Calculated properties

formula & space group & case & method & result & measured \\
\hline
Ti7NiSi8 & Cm & - & DFT (PBE) & unit-cell parameter a 9.923 Å; b-axis lattice constant 7.226 Å; length of lattice vector c 6.575 Å; density 4.356 g/cm^3; mean nearest-neighbour distance 2.465 Å; conventional-cell β 90.06 ° & - \\
Ti2Pt2SiGe & P-4m2 & (001) plane strained biaxially by +1.6% & DFT (PBE) & unit-cell parameter a 4.267 Å; length of lattice vector c 11.67 Å; density 9.167 g/cm^3; mean nearest-neighbour distance 2.574 Å; shortest Pt–neighbor distance in the first coordination shell 2.553 Å; maximum first-shell Pt–neighbour separation r_max 2.615 Å & - \\
MgZnSe2 & Cm & uniaxial [001] strain of +2.4% & DFT (PBEsol) & unit-cell parameter a 15.10 Å; b-axis lattice constant 4.049 Å; length of lattice vector c 7.280 Å; density 4.208 g/cm^3; mean nearest-neighbour distance 2.481 Å; shortest Mg–neighbor distance in the first coordination shell 2.542 Å & - \\
Sb4S2TeSeI4 & Pm & - & PBE+D3(BJ) & unit-cell parameter a 8.648 Å; b-axis lattice constant 4.110 Å; length of lattice vector c 20.77 Å; density 5.691 g/cm^3; mean nearest-neighbour distance 2.792 Å; conventional-cell β 90.04 ° & - \\
ScCdInO4 & R3m & P = 3 GPa & DFT (PBE) & unit-cell parameter a 3.471 Å; length of lattice vector c 28.04 Å; density 5.723 g/cm^3; mean nearest-neighbour distance 2.120 Å; shortest Sc–neighbor distance in the first coordination shell 2.005 Å; maximum first-shell Sc–neighbour separation r_max 2.136 Å & - \\
MgLi2Sn & Fm-3m & - & DFT (PBE) & unit-cell parameter a 6.687 Å; density 3.485 g/cm^3; mean nearest-neighbour distance 2.896 Å & a = 6.764 Å \\
Cs2SnBrI5 & I4mm & - & DFT (PBEsol) & unit-cell parameter a 8.124 Å; length of lattice vector c 11.44 Å; density 4.835 g/cm^3; mean nearest-neighbour distance 3.078 Å; shortest Br–neighbor distance in the first coordination shell 2.642 Å; maximum first-shell Br–neighbour separation r_max 2.642 Å & - \\
Cs3LuBr6 & Fm-3m & at 1 GPa & r2SCAN meta-GGA & unit-cell parameter a 11.97 Å; density 4.078 g/cm^3; mean nearest-neighbour distance 3.070 Å; shortest Lu–neighbor distance in the first coordination shell 2.706 Å; maximum first-shell Lu–neighbour separation r_max 2.706 Å; ΔV/V -5.940 % & - \\